{"compound": "C₅H₁₃N₃O₃", "space_group": "P-1, triclinic", "system": "(001)-plane biaxial strain: -2%", "method": "rev-vdW-DF2", "theoretical bandgap [eV]": 3.73}
{"compound": "CuLiRbAs", "space_group": "P2₁/m, monoclinic", "system": "+3% (001) biaxial strain, out-of-plane dimension fixed", "method": "HSE06 hybrid DFT", "theoretical bandgap [eV]": 1.30}
{"compound": "CoPt₇", "space_group": "I4/mmm, tetragonal", "method": "r2SCAN meta-GGA", "remark": "not the ground state", "mean atomic volume [Å³/atom]": 14.9}
{"compound": "GaInAu₄Ag₂Mg₄", "space_group": "P2/m, monoclinic", "method": "PET-OMat-S (machine-learned potential)", "wavenumber of the lowest-lying optical phonon at the Brillouin zone centre (negative if imaginary) [cm⁻¹]": 32.96}
{"compound": "Ru₃NbO₈", "space_group": "C2/m, monoclinic", "system": "at 20 GPa", "method": "AM05", "density of states within about 0.4 eV of the Fermi energy [states/eV per atom]": 0.661}
{"compound": "Ag₅ZrMg₄", "space_group": "P4/mmm, tetragonal", "system": "(110)-plane biaxial strain: -0.5%", "method": "DFT (PBEsol)", "mean atomic volume [Å³/atom]": 17.8}
{"compound": "Li₃NaK₈As₄", "space_group": "Imm2, orthorhombic", "system": "same cell size and shape as K₈NaLi₃P₄", "method": "DFT (PBEsol)", "theoretical smallest valence-to-conduction band gap at the same k-point [eV]": 0.434}
{"compound": "MnCuSi2", "space_group": "P21", "method": "r2SCAN meta-GGA", "formation enthalpy [eV/atom]": -0.09}
{"compound": "MoOBr2", "space_group": "C2/m", "system": "+2.4% biaxial strain in the (100) plane", "method": "r²SCAN+rVV10", "longest O–neighbour distance in the first coordination sphere [Å]": 1.929, "perpendicular strain ε⊥ along the (100) normal [%]": -1.990}
{"compound": "Au2AgSn", "space_group": "P4/mmm", "method": "DFT-LDA", "formation enthalpy [eV/atom]": -0.09}
{"compound": "PdY₂Si", "space_group": "P2₁/m, monoclinic", "method": "MACE-MPA-0 (machine-learned potential)", "bulk modulus B [GPa]": 76}
{"compound": "C₆N₄", "space_group": "P2₁/c, monoclinic", "system": "at 2 GPa", "method": "HSE06+D3", "longest N–neighbour distance in the first coordination sphere [Å]": 1.152, "dilatation ΔV/V [%]": -13.41}
{"compound": "Pd₆CoFe", "space_group": "P4/mmm, tetragonal", "system": "(001)-plane biaxial strain: -0.75%", "method": "DFT (PBEsol)", "mean atomic volume [Å³/atom]": 13.8}
{"compound": "Pb₃MgS₂SeTe", "space_group": "I4mm, tetragonal", "system": "uniaxial strain ∥ [110]: +1.6%", "method": "r²SCAN0", "theoretical smallest valence-to-conduction band gap at the same k-point [eV]": 2.078, "median energy of optical excitations [eV]": 4.557}
{"compound": "SnCr₃", "space_group": "Pm-3n, cubic", "method": "r2SCAN meta-GGA", "a [Å]": 4.752, "crystal density [g/cm3]": 8.500, "⟨dNN⟩ [Å]": 2.446}
{"compound": "Al₂Ni₂Pd₂TiHf", "space_group": "Pmn2₁, orthorhombic", "system": "(001)-plane biaxial strain: +1%", "method": "r2SCAN meta-GGA", "a [Å]": 4.384, "lattice parameter b [Å]": 8.800, "c-axis lattice parameter [Å]": 6.032, "crystal density [g/cm3]": 8.714, "⟨dNN⟩ [Å]": 2.603, "shortest Al–neighbor distance in the first coordination shell [Å]": 2.587}
{"compound": "AlGaIr₄Ni₂", "space_group": "P4/mmm, tetragonal", "method": "MACE-MPA-0 (machine-learned potential)", "Hill shear modulus [GPa]": 65.16, "Young's modulus (Voigt–Reuss–Hill average) [GPa]": 180.5, "elastic modulus C11 [GPa]": 391.4, "elastic modulus C12 [GPa]": 146.2, "elastic modulus C13 [GPa]": 243.8, "elastic modulus C33 [GPa]": 297.8}
{"compound": "Ni₅Rh₄Co₂", "space_group": "P-1, triclinic", "method": "DFT (PBEsol)", "mean atomic volume [Å³/atom]": 11.7}
{"compound": "CoNi₃", "space_group": "P6₃/mmc, hexagonal", "system": "(0001)-plane biaxial strain: -2.4%", "method": "DFT (PBEsol)", "a [Å]": 4.780, "c-axis lattice parameter [Å]": 4.067, "crystal density [g/cm3]": 9.699, "⟨dNN⟩ [Å]": 2.384, "shortest Ni–neighbor distance in the first coordination shell [Å]": 2.383, "longest Ni–neighbour distance in the first coordination sphere [Å]": 2.460}
{"compound": "CS14", "space_group": "R-3m", "method": "r2SCAN meta-GGA", "mh* (harmonic average over directions) [m0]": 2.951}
{"compound": "NiCo₅Ru₄", "space_group": "P-6m2, hexagonal", "method": "r2SCAN meta-GGA", "remark": "doubtful: it includes the strain energy of another functional's geometry", "formation enthalpy [eV/atom]": 0.13}
{"compound": "SnMg₇", "space_group": "P-6m2, hexagonal", "method": "DFT (PBEsol)", "formation enthalpy [eV/atom]": -0.06}
{"compound": "Y4SeS4", "space_group": "C2/m", "method": "DFT (PBEsol)", "theoretical bandgap [eV]": 0.00}
{"compound": "AgCu₇", "space_group": "P-6m2, hexagonal", "system": "(10-10)-plane biaxial strain: +1.5%", "method": "MACE-MPA-0 (machine-learned potential)", "mean atomic volume [Å³/atom]": 13.1}
{"compound": "LuCuHgAs2", "space_group": "P3m1", "method": "DFT (PBEsol)", "remark": "without LO-TO splitting", "highest Γ-point phonon frequency [cm⁻¹]": 214}
{"compound": "Sn₂CaS₃", "space_group": "P-3m1, trigonal", "method": "BEEF-vdW", "onset of the high-absorption region (α ≥ 10/μm) [eV]": 2.003, "reflectance R at λ = 589 nm [%]": 39.34, "refractive index n (λ = 589 nm)": 4.284, "589 nm extinction coefficient": 0.573, "refractive index n (λ = 193 nm)": 1.077, "193 nm extinction coefficient": 1.891}
{"compound": "C₁₆H₁₂O₂S₉", "space_group": "P-1, triclinic", "method": "MACE-MPA-0+D3(BJ) (machine-learned potential)", "mean atomic volume [Å³/atom]": 13.2, "measured": "volume 12.78 Å³/atom (150 K, diffraction)"}
{"compound": "Sc₂O₃", "space_group": "Pbca, orthorhombic", "system": "(100)-plane biaxial strain: +2.4%", "method": "PET-OMAD-S (machine-learned potential)", "E_strained − E_unstrained [meV/atom]": 11.70, "average in-plane normal stress (+ tensile, − compressive) [GPa]": 6.686}
{"compound": "PdCo3", "space_group": "P63/mmc", "system": "spins 120° order", "method": "HSE06 hybrid DFT", "net magnetic moment μ [Bohr magnetons per atom]": 0.00}
{"compound": "C₆H₅NO₃", "space_group": "P2₁/m, monoclinic", "system": "at 4 GPa", "method": "PET-OMAD-S+D3(BJ) (machine-learned potential)", "mean atomic volume [Å³/atom]": 8.0, "measured": "C6H5NO3 (P21/m) at ambient pressure: volume 9.91 Å³/atom (125 K, diffraction)"}
{"compound": "Ni₂TiSi₆", "space_group": "P-3m1, trigonal", "system": "(0001)-plane biaxial strain: -1%", "method": "MACE-MPA-0 (machine-learned potential)", "mean atomic volume [Å³/atom]": 14.3}
{"compound": "HfSeH₂", "space_group": "R3m, rhombohedral", "method": "MACE-MPA-0 (machine-learned potential)", "Hill shear modulus [GPa]": 74.85, "Young's modulus (Voigt–Reuss–Hill average) [GPa]": 172.6, "elastic modulus C11 [GPa]": 195.3, "elastic modulus C12 [GPa]": 45.31, "elastic modulus C13 [GPa]": 16.35, "elastic modulus C33 [GPa]": 201.1}